With PBEsol, we obtain for Zr$_{3}$TiS$_{8}$ (R$\bar{3}$m) a mean atomic volume of 21.7 Å³/atom.
Calculations on Pd$_{3}$Pt$_{2}$AuIn$_{6}$ (Immm) with PBEsol yield a mean atomic volume of 17.6 Å³/atom.
Calculations on GeSiC2 (R3m) (at 10 GPa) with PET-OMat-S (machine-learned potential) yield a mean atomic volume of 11.2 Å³/atom.
With r²SCAN+rVV10, we obtain for SnGe$_{4}$Se$_{4}$Te (R3m) a mean atomic volume of 24.6 Å³/atom.
With HISS, we obtain for Sc$_{2}$Co$_{4}$BCSi$_{2}$ (Amm2) a mean atomic volume of 11.0 Å³/atom.
With LDA, we obtain for SnS$_{2}$ (P2$_{1}$/c) a mean atomic volume of 25.3 Å³/atom.
With PET-OMAD-S (machine-learned potential), we obtain for AlB2N3 (Imm2) (at 10 GPa) a mean atomic volume of 7.0 Å³/atom.
With AM05, we obtain for Hf$_{3}$TaCN$_{3}$ (Pm$\bar{3}$m) a mean atomic volume of 11.4 Å³/atom.
Calculations on ScO$_{2}$ (C2/m) with r2SCAN yield a mean atomic volume of 10.5 Å³/atom.
Calculations on HfTi$_{2}$Os$_{3}$Al$_{6}$ (Imm2) with HSE06 yield a mean atomic volume of 14.7 Å³/atom.
With BEEF-vdW, we obtain for Ti4LiAg (P4/mmm) a mean atomic volume of 17.9 Å³/atom.
Calculations on Na$_{3}$HgF$_{6}$ (R3) (external pressure of 4 GPa) with PET-MAD-S 1.6 (machine-learned potential) yield a mean atomic volume of 13.2 Å³/atom.
With PBEsol, we obtain for CaBiS$_{2}$Br (C2/m) a mean atomic volume of 26.5 Å³/atom.
Calculations on MgGeO$_{3}$ (C2/m) with PET-OMAD-S (machine-learned potential) yield a mean atomic volume of 10.9 Å³/atom. Experimentally, MgGeO3 (C2/c) has a volume of 10.88 Å³/atom (293 K, diffraction).
Calculations on RbBC (P6$_{3}$/mmc) with SCAN yield a mean atomic volume of 12.8 Å³/atom.
Calculations on Ge$_{2}$Si (P3m1) ((0001) in-plane biaxial strain of -0.75%) with PBEsol yield a mean atomic volume of 21.5 Å³/atom.
Calculations on wurtzite GaP (P6$_{3}$mc) (+1.6% uniaxial strain parallel to [11$\bar{2}$0]) with PBEsol yield a mean atomic volume of 20.2 Å³/atom. Measurements on unstrained GaP (F-43m) find a volume of 20.24 Å³/atom (diffraction).
Calculations on Mn$_{4}$BC (I422) with LDA yield a mean atomic volume of 8.2 Å³/atom.
Calculations on BaSrHfPtO$_{6}$ (Cm) with MACE-MPA-0 (machine-learned potential) yield a mean atomic volume of 13.8 Å³/atom.
With r²SCAN+SOC, we obtain for chalcopyrite CdGeAs$_{2}$ a mean atomic volume of 25.3 Å³/atom.
Calculations on RbKHgTe (I$\bar{4}$m2) with r2SCAN yield a mean atomic volume of 37.9 Å³/atom.
With LDA, we obtain for Sr$_{2}$Ag$_{2}$SiGe (P4mm) a mean atomic volume of 23.0 Å³/atom.
With r2SCAN, we obtain for Cd$_{2}$AgInS$_{4}$ (Cm) a mean atomic volume of 25.1 Å³/atom.
Calculations on Mg2SeTe (P4/mmm) with LDA yield a mean atomic volume of 22.9 Å³/atom.